{"formula": "platinum selenide PtSe2", "case": "free-standing 2D crystal", "xc": "DFT (PBE)", "electron affinity [eV]": 4.25}
{"formula": "gamma-SnF2(001) surface", "sg": "P41212, no. 92", "case": "6.1 Å thin film", "xc": "DFT (PBE)", "electron affinity [eV]": 2.46}
{"formula": "tantalum oxide Ta2O5", "sg": "Cmmm, no. 65", "case": "(010)-oriented surface, 19.5 Å thin film", "xc": "DFT (PBEsol)", "electron affinity [eV]": 4.75, "expt.": "Ta2O5 (phase not stated): electron affinity = 3.2 eV"}
{"formula": "hexagonal Li3Sb", "sg": "P63/mmc", "case": "(0001) surface, 8.3 Å film", "xc": "PBE0@PBE", "electron affinity [eV]": 1.57, "expt.": "Li3Sb (hexagonal, P63/mmc): electron affinity = 2.9 eV (n-type photocathode)"}
{"formula": "Ga4Te2SeS", "sg": "Pm, no. 6", "case": "free-standing 2D crystal, thickness of 2 layers", "xc": "DFT (PBE)", "remark": "doubtful", "electron affinity [eV]": 4.25}
{"formula": "magnesium zinc telluride MgZn2Te3", "sg": "P3m1, no. 156", "case": "(11-20)-oriented surface, 6.5 Å thin film", "xc": "HSE06@PBE", "electron affinity [eV]": 3.38}
{"formula": "indium aluminum oxide InAlO3", "sg": "R3c, no. 161", "case": "(11-20)-oriented surface, 10.2 Å thin film", "xc": "revPBE+D3(BJ)", "electron affinity [eV]": 4.28}
{"formula": "Ge2Al2Se5", "sg": "P-3m1, no. 164", "case": "free-standing 2D crystal, 1L nanosheet", "xc": "rVV10", "electron affinity [eV]": 5.26}
{"formula": "Cd2HgS2Te(11-20) surface", "sg": "P3m1, no. 156", "case": "4.3 Å thin film", "xc": "PW91", "electron affinity [eV]": 3.89}
{"formula": "As2Sb2SeTe5", "sg": "Pm", "case": "sheet, 1 layer", "xc": "PBEsol+D3(BJ)", "remark": "doubtful", "electron affinity [eV]": 4.05}
{"formula": "Si5GeP6", "case": "free-standing 2D crystal", "xc": "r2SCAN meta-GGA", "remark": "doubtful: the result may have an error that comes from the set-up or the analysis", "electron affinity [eV]": 3.94}
{"formula": "lithium niobium oxide LiNbO3", "case": "thin film exposing the (0001) face, approximately 9 Å thick", "xc": "DFT-LDA", "electron affinity [eV]": 3.00}
{"formula": "B2NP", "case": "thin film exposing the (11-20) face, ≈7-Å-thick layer, indices in the ordered crystal's lattice basis", "xc": "DFT (PBEsol)", "electron affinity [eV]": 4.93}
{"formula": "4H-Ge(0001) surface", "sg": "P63/mmc, no. 194", "case": "6.7-Å-thick slab passivated with hydrogen", "xc": "HSE06 hybrid DFT", "electron affinity [eV]": 3.72}
{"formula": "GeCr2SiTe6", "sg": "R3, no. 146", "case": "free-standing 2D crystal, thickness of 2 layers", "xc": "PBE+D3(BJ)", "electron affinity [eV]": 4.58}
{"formula": "BiSbS3", "sg": "C2/m, no. 12", "case": "free-standing 2D crystal, 1L nanosheet", "xc": "r2SCAN+D3(BJ)", "electron affinity [eV]": 5.11}
{"formula": "argutite (GeO2)", "case": "(100)-oriented surface, 6.7 Å thin film", "xc": "HSE06@PBE", "electron affinity [eV]": 6.02}
{"formula": "CdZnCl4", "sg": "C2/m", "case": "sheet, 2 layers", "xc": "PBE+D3(BJ)", "electron affinity [eV]": 3.88}
{"formula": "molybdenum selenide MoSe2", "case": "free-standing 2D crystal", "xc": "DFT (PBE)", "electron affinity [eV]": 3.90}
{"formula": "InGaNAs(11-20) surface", "sg": "P3m1, no. 156", "case": "7.2 Å thin film", "xc": "DFT (PBEsol)", "electron affinity [eV]": 4.38}
{"formula": "zinc-blende ZnSe", "sg": "F-43m", "case": "(110) surface, 4.1 Å film", "xc": "LDA+U", "electron affinity [eV]": 3.79, "expt.": "electron affinity = 4.12 eV ((110) face, photoemission ionisation energy minus band gap)"}
{"formula": "roquesite (CuInS2)", "case": "(110)-oriented surface, 7.8 Å thin film", "xc": "HSE06 hybrid DFT", "electron affinity [eV]": 4.07, "expt.": "CuInS2 (chalcopyrite, I-42d): electron affinity = 4.04 eV"}
{"formula": "Sn2Ge2SeS7", "case": "free-standing 2D crystal", "xc": "PBE+D3(BJ)", "remark": "doubtful", "electron affinity [eV]": 5.79}
{"formula": "indium gallium aluminum nitride In2GaAlN4", "sg": "Cm, no. 8", "case": "(010)-oriented surface, 5.0 Å thin film", "xc": "DFT (PBE)", "electron affinity [eV]": 4.61}
{"formula": "BiSbTe3", "sg": "R3m", "case": "sheet, 2 layers", "xc": "PBE+D3", "remark": "doubtful", "electron affinity [eV]": 4.46}
{"formula": "InGaN2", "sg": "P3m1", "case": "(11-20) surface, 8.4 Å film", "xc": "DFT (PBEsol)", "electron affinity [eV]": 4.69}
{"formula": "InGa2Se2S", "case": "free-standing 2D crystal", "xc": "HSE06@PBE", "electron affinity [eV]": 3.72}
{"formula": "rhombohedral BN", "case": "free-standing 2D crystal, thickness of 3 layers", "xc": "rev-vdW-DF2", "remark": "doubtful", "electron affinity [eV]": 1.85, "expt.": "BN (cubic, F-43m): electron affinity = -0.3 eV"}
{"formula": "TeI", "case": "point defect Cl_I (2-fold site) in a sheet, 1 of 16 replaced", "xc": "PBEsol+D3", "electron affinity [eV]": 4.70}
{"formula": "SiSn(11-20) surface", "sg": "P3m1, no. 156", "case": "8.5-Å-thick slab passivated with hydrogen", "xc": "DFT (PBEsol)", "electron affinity [eV]": 3.44}
{"formula": "tin platinum sulfide SnPtS4", "sg": "C2/m, no. 12", "case": "free-standing 2D crystal, thickness of 2 layers", "xc": "rev-vdW-DF2", "electron affinity [eV]": 5.25}
{"formula": "zinc-blende AlP(110) surface", "case": "7.7 Å thin film", "xc": "DFT (PBEsol)", "electron affinity [eV]": 4.46}